With PBE+D3(BJ), we obtain for monoclinic HfSnS<sub>2</sub>Se<sub>2</sub> (space group Pm) an E<sub>f</sub> of -0.9 eV per atom. With PBE, we obtain for orthorhombic ZrSnO<sub>4</sub> (space group Pnc2) (lattice fixed to that of TiSnO<sub>4</sub>) a calculated minimum direct energy gap of 3.486 eV. With PBE, we obtain for Pt2Ni6GeSi7 (space group Pm) (-1% biaxial strain in the (001) plane) a volume of 13 A^3/atom. With PET-OMat-S (machine-learned potential), we obtain for tetragonal thallium tetrafluoroaluminate (TlAlF<sub>4</sub>) (space group I4/mcm) ((110) in-plane biaxial strain of +1.5%) a volume of 15 A^3/atom. Experiment gives unstrained TlAlF4 (I4/mcm) a volume of 14.11 Å³/atom (diffraction). Calculations on spinel dicobalt silicate ((001) in-plane biaxial strain of +3%) with LDA (remark: doubtful: the average over energy may be far from the value at the Fermi level itself, and can even change the other way) yield a mean density of states in a window of roughly ±0.4 eV centred on E<sub>F</sub> of 0.598 states/eV per atom. With PBEsol, we obtain for hexagonal Au<sub>2</sub>Al (space group P6<sub>3</sub>/mmc) a calculated density of 14.31 g/cm^3, an average nearest-neighbour interatomic distance of 2.660 Å, a lattice constant a of 4.496 Å, a lattice parameter c of 5.581 Å and an average nearest-neighbor distance at the 11-coordinate Al site of 2.823 Å. With LAK, we obtain for monoclinic NaFeSn<sub>2</sub>O<sub>6</sub> (space group C2/c) (remark: not the ground state) a maximum atom-resolved spin moment of 4.160 Bohr magnetons. With LDA, we obtain for moschelite (dimercury diiodide) (remark: doubtful: it includes the strain energy of another functional's geometry) an E<sub>f</sub> of -0.5 eV per atom. In experiments on it, the formation enthalpy is -121.3 kJ/mol for Hg2I2 (298 K).